HSE06 hybrid DFT gives SrZn4O5 in P3m1 a calculated least direct gap of 1.58 eV.

r2SCANh gives the barium copper manganese oxide Ba$_{7}$Cu$_{16}$MnO$_{16}$ in I-42m, No. 121 a largest atomic moment of 4.32 μB and a magnetisation of 0.09 T.

r2SCAN meta-GGA predicts that Ba4Pd3Cu in Pmm2 has a surface energy of the lowest termination of the easiest face of 0.39 J/m² and a work function of the lowest termination of the easiest face of 2.19 eV.

r2SCAN meta-GGA predicts that the strontium nickel phosphide SrNiP in P-6m2, No. 187 has a volume of 19.8 Å³ per atom.

r2SCAN meta-GGA gives Th3Ni3As4 in I-43d (remark: −2.93 eV on another face) an adsorption energy of O by r2SCAN of -2.22 eV.

RPBE predicts that the (0001) face of Hf-Zr-Fe compound Hf$_{2}$ZrFe$_{9}$ in R-3m, No. 166 (slab: large) has an adsorption energy of C by RPBE of 1.34 eV, an adsorption energy of O by RPBE of -1.68 eV and an adsorption energy of C less that of O by RPBE of 3.02 eV.

an optimally tuned hybrid with spin-orbit coupling predicts that the calcium gallium oxide CaGa$_{2}$O$_{4}$ in P2$_{1}$/c, No. 14 has a calculated band gap of 6.08 eV.

r2SCAN+rVV10 predicts that YCI in C2/m, No. 12 has a magnetic moment of 0.00 μB per atom.

a learned potential, on slabs that it relaxed and DFT didn't predicts that In$_{4}$AsP$_{3}$ in Amm2, No. 38 has a mean surface energy of the equilibrium shape, from slabs that a learned potential relaxed and DFT didn't of 0.85 J/m², a share of the equilibrium shape on its main form of face, from slabs that a learned potential relaxed and DFT didn't of 64 %, a flatness of the equilibrium shape, from slabs that a learned potential relaxed and DFT didn't of 1, an elongation of the equilibrium shape, from slabs that a learned potential relaxed and DFT didn't of 1 and a sphericity of the equilibrium shape, from slabs that a learned potential relaxed and DFT didn't of 0.916.

r2SCAN meta-GGA gives HgAs$_{2}$O$_{6}$ in P-31m, No. 162 a volume of 11.5 Å³ per atom. In experiments on it, the volume is 11.28 Å³/atom (293 K, diffraction).

r2SCAN+rVV10 predicts that Zr3N4 in Pnma has a calculated least direct gap of 1.45 eV. Measurements on Zr3N4 (cubic Th3P4 type, I-43d) find a band gap of 1.6 eV (direct; spectroscopy combined with theory, soft X-ray spectroscopy).

r2SCAN+rVV10 predicts that Cu3InO6 in Cmmm has a density of 6.49 g/cm³, an energy above competing phases of 33 meV/atom and a cohesive energy of 4.16 eV/atom.

HSE06 hybrid DFT gives AgZn$_{2}$InPo$_{4}$ in I-42m, No. 121 a calculated least direct gap of 0.08 eV, a density of 7.13 g/cm³ and an energy above competing phases of 8 meV/atom.

r2SCAN+rVV10 gives Co$_{5}$B$_{2}$P in I4/mcm, No. 140 a shear modulus of 85 GPa and a Young's modulus of 224 GPa.

r2SCAN+rVV10 gives the (001) face of Ba-Mg-Bi compound Ba$_{3}$Mg$_{2}$Bi$_{4}$ in C2/m, No. 12 a surface energy of 0.63 J/m².

r2SCAN+rVV10 gives the (20-1) surface of Li2PdBr4 in C2/m a surface energy of 0.16 J/m².

r2SCAN meta-GGA gives the terbium copper silicide TbCuSi$_{2}$ in Cmcm, No. 63 a bulk modulus of 115 GPa.

PBEsol against the same mixture relaxed again gives V4SiC2 in Cmcm (compare: mixture) an energy in PBEsol above the mixture of its competing phases of 54 meV per atom.

r2SCAN meta-GGA predicts that the Zr-Pt compound Zr$_{7}$Pt$_{10}$ in Cmce, No. 64 has a shear modulus of 55 GPa and a Young's modulus of 152 GPa.

r2SCAN+U gives the calcium titanium oxide Ca$_{4}$Ti$_{4}$O$_{11}$ in P1, No. 1 a largest atomic moment of 0.69 μB, a magnetisation of 0.00 T and a lead of parallel spins over the best other order of -28 meV per magnetic atom.

r2SCAN meta-GGA gives the La-Rh-Ga compound LaRhGa$_{3}$ in Cmcm, No. 63 a volume of 19.4 Å³ per atom.

DFT (PBEsol) predicts that the Sc-In compound Sc$_{5}$In$_{6}$ in P4/mmm, No. 123 (remark: the magnetic order is undecided) has a magnetic moment of 0.02 μB per atom.

r2SCAN+rVV10 predicts that the silver mercury zinc selenide AgHg$_{8}$Zn$_{3}$Se$_{12}$ in P1, No. 1 has a shear modulus of 13 GPa and a Young's modulus of 37 GPa.

r2SCAN meta-GGA gives the Ti-Pd-Be compound TiPd$_{2}$Be in P4/mmm, No. 123 a shear modulus of 84 GPa and a Young's modulus of 217 GPa.